Calculations on C3H10Mn2N2Se2 (Cmc21) with r2SCAN+rVV10 yield a computed band gap of 2.7 eV. With DFT-HSE06, we obtain for monoclinic HgTl2F8 (C2/m) a computed band gap of 2.7 eV. Calculations on cubic AlGaAu (F-43m) with DFT-r2SCAN yield a computed band gap of 0.0 eV. Calculations on RbKNa2Te2 (P4mm) with DFT-HSE06 yield a computed band gap of 2.8 eV. With DFT-r2SCAN, we obtain for orthorhombic Ce3ON2 (Immm) a computed band gap of 0.0 eV. Calculations on monoclinic HgAg2SiTeSe3 (Cm) with GW (G₀W₀@HSE06) yield a computed band gap of 1.1 eV. Calculations on tetragonal Zn2NCl (I-42d) with DFT-HSE06 yield a computed band gap of 3.2 eV. In experiments on Zn2NCl (Pna21), the band gap is 3.21 eV. Calculations on rhombohedral UZn2KCl8 (R-3) with DFT-HSE06 yield a computed band gap of 3.2 eV.